| compound | space group | case | method | remark | result | experiment |
|---|---|---|---|---|---|---|
| cadmium tin diphosphide chalcopyrite | - | Ag_Cd, on 1 of 8 sublattice sites | PBEsol | - | substitution energy E_sub 1.0 eV | - |
| YInSe₃ (010) | P2₁/m, no. 11 | 6.2 Å slab | PBEsol | - | E_vac − E_VBM 5.1 eV | - |
| Sc2In3GaN6 | Cm | P substituting for N (site 6 of 6), 1 in 24 | LDA | doubtful: it includes the strain energy of another functional's geometry | substitution energy E_sub 3.7 eV | - |
| As₉Se₂S₄ | P1̄, no. 2 | - | rev-vdW-DF2 | - | formation energy -0.1 eV atom⁻¹ | - |
| PbZnS₂ | P3m1, no. 156 | Se_S (site 4 of 4), on 1 of 16 sublattice sites | rVV10 | - | substitution energy E_sub 0.1 eV | - |
| Mg4LaCu | P-62m | Sn substituting for Mg (next to 2 Cu, 2 La and 8 Mg), 1 in 24 | r²SCAN+D3(BJ) | - | density of states within about 0.4 eV of the Fermi energy 0.530 states/eV per atom | - |
| Li3TbBi2 | P-3m1 | (10-10) surface, 8.0 Å film | r2SCAN | - | net magnetic moment μ 1.0 μB/atom | - |
| ScInSe₂ (112̄0) | R3̄m, no. 166 | 5.8 Å slab | PBEsol | - | E_vac − E_VBM 4.2 eV | - |
| BaSn₂O₃ (001) | Imma, no. 74 | 15.4 Å slab | LDA | - | E_vac − E_VBM 4.6 eV | - |
| BaH2TeO2F4 | Pmn21 | Bi substituting for Te, 1 in 4 | r²SCAN+D3(BJ) | - | calculated width of the largest electronic gap close to EF 4.293 eV; calculated highest occupied to lowest unoccupied eigenvalue gap 0.778 eV | undoped BaH2TeO2F4 (Pmn21): optical gap 5.9 eV |
| Fe4GaAl3 | Pmmm | Co substituting for Fe (next to 8 Al), 1 in 16 | r2SCAN | doubtful | density of states within about 0.4 eV of the Fermi energy 0.742 states/eV per atom; degree of spin polarisation around EF -42.38 %; M_tot per cell 10.74 μB; maximum site-projected spin moment 2.102 μB | - |
| CsTaP₂O₈ | C2/m, no. 12 | - | mTASK | - | average electron effective mass 1.20 mₑ | - |